DFT results

compound & symmetry & system & functional & result & experimental value \\
\hline
ordered W0.5Mo0.5O3 & P4/mmm, no. 123 & - & MACE-MPA-0 (machine-learned potential) & shear modulus (Hill average) 111.2 GPa; Young's modulus (Hill average) 281.6 GPa; elastic constant C11 518.8 GPa; elastic constant C12 42.56 GPa; elastic constant C13 40.71 GPa; elastic constant C33 518.6 GPa & - \\
SnZn3O4 & C2/m, no. 12 & - & SevenNet-l3i5 (machine-learned potential) & shear modulus (Hill average) 33.25 GPa; Young's modulus (Hill average) 87.77 GPa; Poisson's ratio (Hill average) 0.320; longitudinal speed of sound in a polycrystal 4.444 km/s; transverse speed of sound in a polycrystal 2.288 km/s; elastic Debye temperature 329.8 K & - \\
t-ZrO2 & - & - & PBEsol & shear modulus (Hill average) 74.37 GPa; Young's modulus (Hill average) 197.2 GPa; elastic constant C11 370.7 GPa; elastic constant C12 224.1 GPa; elastic constant C13 64.62 GPa & Young's modulus 200 GPa (tetragonal (Y-TZP), ceramic, yttria-stabilised); ZrO2 (monoclinic, P21/c): shear modulus 97 GPa (polycrystal, extrapolated to zero porosity) \\
Ga3As2Sb & P3m1, no. 156 & - & PBEsol & shear modulus (Hill average) 36.20 GPa; Young's modulus (Hill average) 90.77 GPa; elastic constant C11 113.3 GPa; elastic constant C12 38.73 GPa; elastic constant C13 30.27 GPa; elastic constant C33 128.0 GPa & - \\
YIn2N3 & C2/c, no. 15 & - & PET-OMat-S (machine-learned potential) & shear modulus (Hill average) 88.63 GPa; Young's modulus (Hill average) 224.5 GPa; Poisson's ratio (Hill average) 0.267; longitudinal speed of sound in a polycrystal 6.168 km/s; transverse speed of sound in a polycrystal 3.479 km/s; elastic Debye temperature 482.4 K & - \\
TaMnCoAl & F-43m & - & PBE & shear modulus (Hill average) 123.0 GPa; Young's modulus (Hill average) 309.1 GPa; elastic constant C11 374.5 GPa; elastic constant C12 129.7 GPa; elastic constant C44 123.5 GPa & - \\
ordered Sn0.5Ge0.25Si0.25O2 & P1, no. 1 & - & SevenNet-l3i5 (machine-learned potential) & shear modulus (Hill average) 106.3 GPa; Young's modulus (Hill average) 268.2 GPa; highest zone-centre vibration of the computed cell 807.0 cm⁻¹; energy relative to the P2/m order -8.491 meV/atom; Poisson's ratio (Hill average) 0.262; longitudinal speed of sound in a polycrystal 7.377 km/s & - \\
Ga4AlAs5 & R3m & - & PET-OMAD-S (machine-learned potential) & shear modulus (Hill average) 37.14 GPa; Young's modulus (Hill average) 93.45 GPa & - \\
1T-HfSe2 & P-3m1, no. 164 & - & rev-vdW-DF2 & shear modulus (Hill average) 24.51 GPa; Young's modulus (Hill average) 59.72 GPa; elastic constant C11 121.1 GPa; elastic constant C12 24.37 GPa; elastic constant C13 9.59 GPa & - \\
rutile SnO2 & - & started as rutile & PBEsol & shear modulus (Hill average) 88.84 GPa; Young's modulus (Hill average) 231.8 GPa; elastic constant C11 235.8 GPa; elastic constant C12 167.9 GPa; elastic constant C13 150.0 GPa; elastic constant C33 415.6 GPa & shear modulus 101.8 GPa (single crystal, average of measured elastic constants), Young's modulus 262 GPa (single crystal, Voigt-Reuss-Hill average of ultrasonic elastic constants), C11 261.7 GPa (single crystal), C12 177.2 GPa (single crystal), C13 155.5 GPa (single crystal), C33 449.6 GPa (cassiterite (rutile structure), 298 K) \\
Re5As4 & I4/m, no. 87 & - & PET-OMAD-S (machine-learned potential) & shear modulus (Hill average) 54.64 GPa; Young's modulus (Hill average) 145.2 GPa; elastic constant C11 174.7 GPa; elastic constant C12 127.0 GPa; elastic constant C13 100.8 GPa; elastic constant C33 272.1 GPa & - \\
MnFe2Co & P3m1, no. 156 & - & MEAM (force field) & shear modulus (Hill average) 51.57 GPa; Young's modulus (Hill average) 140.9 GPa; elastic constant C11 248.3 GPa; elastic constant C12 146.8 GPa; elastic constant C13 126.7 GPa; elastic constant C33 286.1 GPa & - \\
AuCuV2S4 & P-6m2, no. 187 & - & PET-OMat-S (machine-learned potential) & shear modulus (Hill average) 40.57 GPa; Young's modulus (Hill average) 105.7 GPa; elastic constant C11 122.0 GPa; elastic constant C12 23.27 GPa; elastic constant C13 76.26 GPa; elastic constant C33 357.0 GPa & - \\
ordered Ba0.5Sr0.5ZrO3 & Fm-3m, no. 225 & - & SevenNet-0 (machine-learned potential) & shear modulus (Hill average) 87.36 GPa; Young's modulus (Hill average) 220.6 GPa; elastic constant C11 298.2 GPa; elastic constant C12 83.29 GPa; elastic constant C44 76.03 GPa; Poisson's ratio (Hill average) 0.263 & - \\
Ac2ZnGe & Fm-3m & on the lattice of Ac2ZnSn & PET-OMat-S (machine-learned potential) & shear modulus (Hill average) 14.26 GPa; Young's modulus (Hill average) 37.31 GPa; elastic constant C11 49.56 GPa; elastic constant C12 23.87 GPa; elastic constant C44 15.29 GPa; Poisson's ratio (Hill average) 0.308 & - \\
Ca3SnO & Pm-3m, no. 221 & on the lattice of Sr3SnO & r2SCAN & shear modulus (Hill average) 30.52 GPa; Young's modulus (Hill average) 63.72 GPa; elastic constant C11 52.80 GPa; elastic constant C12 8.54 GPa; elastic constant C44 37.85 GPa & - \\
ordered Si0.5Ge0.5 & P63/mmc, no. 194 & - & PET-OMAD-S (machine-learned potential) & shear modulus (Hill average) 27.41 GPa; Young's modulus (Hill average) 73.94 GPa; energy relative to the R-3m structure 259.3 meV/atom & - \\
Ni & - & - & EAM (force field) & shear modulus (Hill average) 83.92 GPa; Young's modulus (Hill average) 218.1 GPa; elastic constant C11 241.1 GPa; elastic constant C12 151.2 GPa; elastic constant C44 127.3 GPa & shear modulus 77 GPa (approximate), Young's modulus 200 GPa (fcc), C11 246.5 GPa (fcc), C12 147.3 GPa (fcc), C44 124.2 GPa (single crystal, 298 K) \\
CaMgNF & I-4m2, no. 119 & - & PET-MAD-S 1.6 (machine-learned potential) & shear modulus (Hill average) 54.70 GPa; Young's modulus (Hill average) 135.9 GPa; elastic constant C11 178.9 GPa; elastic constant C12 81.42 GPa; elastic constant C13 44.61 GPa; elastic constant C33 120.8 GPa & - \\
Mg2HfSnO6 & R3, no. 146 & - & SevenNet-0 (machine-learned potential) & shear modulus (Hill average) 79.20 GPa; Young's modulus (Hill average) 203.3 GPa; elastic constant C11 269.1 GPa; elastic constant C12 114.2 GPa; elastic constant C13 101.3 GPa; elastic constant C33 239.7 GPa & - \\
GaAlSb2 & P-4m2 & - & PBEsol & shear modulus (Hill average) 30.17 GPa; Young's modulus (Hill average) 76.26 GPa; elastic constant C11 99.52 GPa; elastic constant C12 22.15 GPa; elastic constant C13 39.69 GPa & - \\
Hf2Ta3C5 & R-3m & - & SevenNet-l3i5 (machine-learned potential) & shear modulus (Hill average) 163.5 GPa; Young's modulus (Hill average) 413.2 GPa; elastic constant C11 492.6 GPa; elastic constant C12 173.0 GPa; elastic constant C13 201.0 GPa; elastic constant C33 490.6 GPa & - \\
Cd3SSeTe & Cc, no. 9 & - & Stillinger-Weber (force field) & shear modulus (Hill average) 28.70 GPa; Young's modulus (Hill average) 72.54 GPa; highest zone-centre vibration of the computed cell 349.9 cm⁻¹; energy relative to the Cm order with 71% unlike pairs -0.296 meV/atom & - \\
Sr2Pt5Cd5 & P-6m2, no. 187 & - & PET-OMat-S (machine-learned potential) & shear modulus (Hill average) 31.11 GPa; Young's modulus (Hill average) 82.76 GPa; elastic constant C11 116.7 GPa; elastic constant C12 52.64 GPa; elastic constant C13 60.55 GPa; elastic constant C33 159.3 GPa & - \\